When HgGe₂SnTe₄ [Cmmm, no. 65] is calculated with HSE06, the calculated energy gap is 0.00 eV.
When C₅F₂BrI₂N [P2₁/c, no. 14] is calculated with HSE06+D3(BJ), the calculated energy gap is 4.09 eV.
When ZnCaSrS₃ [Cmcm, no. 63] (using the BaCaZnS₃ cell parameters) is calculated with PBEsol, the calculated energy gap is 2.22 eV.
When C₅FeO₅ [C2/c, no. 15] is calculated with DD-PBE0, the calculated energy gap is 6.89 eV.
When Cs₂GeF₆ (cesium hexafluorogermanate) [Fm3̄m, no. 225] is calculated with GW (G0W0 from r2SCAN), the calculated energy gap is 10.82 eV.
When TaCr₃Cu₂S₈ [R3̄m, no. 166] (120° magnetically ordered state) is calculated with r2SCAN (remark: doubtful: so small a gap may close between the k-points), the calculated energy gap is 0.02 eV.
When TiNb₂Ta₂N₅ [P6̄m2, no. 187] is calculated with PBEsol, the calculated energy gap is 0.00 eV.
When TiMoAlC [P-3m1] is calculated with PBEsol, the calculated energy gap is 0.00 eV.
When Sn₃TiSSe₇ [P3m1, no. 156] (pressurized to 2 GPa) is calculated with HSE06+D3(BJ), the calculated energy gap is 0.44 eV.
When AlSc₆N₇ [I4/mmm, no. 139] is calculated with optB88-vdW (remark: doubtful: the gap is so narrow that the bands may be crossed or inverted), the calculated energy gap is 0.06 eV.
We ran MN12-SX on SrGa2O4 [Pnma] and found that its calculated energy gap is 4.91 eV. Experiment gives SrGa2O4 (phase not stated) an optical gap of 4.7 eV (optical absorption).
We ran revTPSS on ordered Zr₀.₂₅Hf₀.₇₅N [Cmmm, no. 65] (using the ZrTi₃N₄ cell parameters) and found that its calculated energy gap is 0.00 eV.
We ran GW (G0W0 from r2SCAN) on BaZrO₃ (BZO) [I4/mcm, no. 140] (strained +2.25% in shear between [100] and [001]) and found that its calculated energy gap is 4.90 eV. In experiments on BaZrO3 (Pm-3m), the optical gap is 4.76 eV (assuming an indirect gap, at an unstated temperature, from a Tauc plot of transmission, on a single crystal).
We ran vdW-DF2 on A15 Nb₃Si (+2.4% equibiaxial strain in (111), other strain components zero) and found that its calculated energy gap is 0.00 eV. Experiment gives unstrained Nb3Si (Pm-3n) a band gap of 0 eV (a metal, no gap).
We ran OFR2 on PtS [P42/m] (-2% biaxial strain in the (100) plane) and found that its calculated energy gap is 0.20 eV. Experimentally, unstrained PtS (P42/mmc) has a band gap of 0.64 eV (thermal gap).
When Pb4STe3 [R3m] is calculated with r2SCAN, the calculated energy gap is 0.86 eV.